DFT results

Task: estimate the PET-OMat-S (machine-learned potential) result for Ba4As3 in I-43d (-4.5% uniaxial strain along [001]).
Answer: volume 35.5 Å³/atom

Q: What does PET-OMat-S (machine-learned potential) give for B2 AuZn (5 GPa)?
A: The volume is 15.5 Å³/atom.
In the lab, AuZn (Pm-3m) at ambient pressure shows a volume of 15.58 Å³/atom (diffraction).